- Ag2 Cd1 Sn1 Te4 in I-42m: HSE03 calculated Eg 0.4 eV
- Ba3 O1 S2 in P-3m1: HSE calculated Eg 3.1 eV
- CuPt-ordered Ga2PAs in R3m: HSE calculated Eg 1.9 eV [expt.: Ga2PAs (alloy, F-43m): band gap 2.0 eV (300 K)]
- Br1 H3 S1 in R3m: HSE06+D3 calculated Eg 5.7 eV
- ordered In0.25Ga0.75N in Amm2, biaxially strained by -1% in the (001) plane: DD-r²SCANH calculated Eg 2.1 eV [expt.: In0.25Ga0.75N (alloy, wurtzite, P63mc): band gap 2.71 eV (film, spectroscopic ellipsometry)]
- Ge1 In1 O3 in P-31m: r²SCAN+D3(BJ) calculated Eg 2.0 eV
- InAl3N4 in R3m: mTASK calculated Eg 2.3 eV
- K1 O2 Pd1 Rb1 in C2/m: TPSS calculated Eg 1.5 eV
- Mn1 Ru1 Sc1 Si2 in I-4m2: HSE calculated Eg 0.0 eV
- Pb1 Pt1 Se1 in Pca21: HSE calculated Eg 0.0 eV
- B3 N2 P1 in I-4m2, -2.4% strain along [110], no Poisson relaxation: r²SCANh calculated Eg 1.8 eV
- ZnPbSn2P3Sb in P1, +1% biaxial strain in the (100) plane: GGA-PBEsol calculated Eg 0.0 eV
- Au2 Cd1 S4 Si1 in I-42m: HISS calculated Eg 1.7 eV
- Br1 Ca1 I3 K2 in Cm: HSE calculated Eg 4.5 eV
- Ca2 N3 Sb1 in C2/c: HSE calculated Eg 2.5 eV
- Cd2 Hg2 Se1 Te3 in Pmm2: PBE0 calculated Eg 1.2 eV